{"compound": "Cs₆SiS₄", "space_group": "P6₃mc", "method": "DFT (PBEsol)", "mean atomic volume [A^3/atom]": 38.5}
{"compound": "baddeleyite-type niobium oxynitride", "space_group": "P2₁/c", "method": "DFT (r2SCAN)", "crystal density [g cm⁻³]": 6.34, "E_compound − E_competing phases [meV/atom]": -68, "E_coh [eV atom⁻¹]": 6.66}
{"compound": "SrPd₆Sn₄", "space_group": "P-6m2", "system": "(11-20)-oriented surface", "method": "DFT (PBEsol)", "surface energy σ [J m⁻²]": 1.08}
{"compound": "FeSb2O4", "space_group": "P42/mbc", "method": "r2SCAN+U", "crystal density [g cm⁻³]": 5.40, "E_compound − E_competing phases [meV/atom]": -15, "measured": "density 5.53 g/cm³ (schafarzikite, single crystal)"}
{"compound": "WMo₃", "space_group": "Fm-3m", "method": "DFT (r2SCAN)", "net magnetic moment μ [Bohr magnetons per atom]": 0.00}
{"compound": "Nb₂Pd", "space_group": "Fmmm", "method": "DFT (r2SCAN)", "crystal density [g cm⁻³]": 9.64, "E_compound − E_competing phases [meV/atom]": -11, "E_coh [eV atom⁻¹]": 5.90, "density of states at the Fermi energy [per eV per atom]": 0.661}
{"compound": "GaAl4Sb5", "space_group": "Imm2", "method": "HSEsol", "computed energy band gap [eV]": 1.55, "measured": "Al0.8Ga0.2Sb (alloy, F-43m): band gap 1.49 eV (300 K, cast ingot, p-type 8.6e17 to 2.8e18 cm-3, optical)"}
{"compound": "Sn3S2Br2", "space_group": "C2/m", "method": "optB86b-vdW", "mean atomic volume [A^3/atom]": 28.4}
{"compound": "Ca₂LaGa₄", "space_group": "Immm", "method": "r2SCAN, from the Fermi surface", "⟨ħω_p⟩ [eV]": 2.84}
{"compound": "CdZn₃Se₄", "space_group": "Pmn2₁", "method": "hybrid DFT (HSE06)", "computed energy band gap [eV]": 2.10, "measured": "CdZn3Se4 (alloy, F-43m): band gap 2.46 eV (film, 15 K, photoluminescence)"}
{"compound": "V₃GaC", "space_group": "Cmcm", "method": "DFT (r2SCAN)", "electrical resistivity at 300 K [micro-ohm cm]": 72.2}
{"compound": "ZrN", "space_group": "P63/mmc", "method": "DFT (r2SCAN)", "net magnetic moment μ [Bohr magnetons per atom]": 0.00}
{"compound": "half-Heusler TiPdSn", "method": "r2SCAN+rVV10", "shear modulus G [GPa]": 54, "Young's modulus (Y) [GPa]": 144}
{"compound": "Ni3AgN", "space_group": "Pm-3m", "method": "DFT (r2SCAN)", "bulk modulus B [GPa]": 207}
{"compound": "NiAsO₃", "space_group": "P-31m", "system": "temperature: 300", "method": "r2SCAN+U", "remark": "without scattering by spins", "phonon thermal conductivity κ_ph in the direction where it is highest, from the Boltzmann equation with r2SCAN+U at 300 K [W/m·K]": 21.23, "average κ_L at 300 K without isotope scattering (r2SCAN+U, phonon BTE) [W/m·K]": 19.24, "r2SCAN+U phonon thermal conductivity in the a direction at 300 K from Boltzmann transport theory [W/m·K]": 21.23, "κ_lat,b (300 K, BTE, r²SCAN+U) [W/m·K]": 21.23, "κ_L along c at 300 K (r2SCAN+U, phonon BTE) [W/m·K]": 14.75}
{"compound": "Ti3ON", "space_group": "C2/m", "method": "DFT (r2SCAN)", "net magnetic moment μ [Bohr magnetons per atom]": 0.00}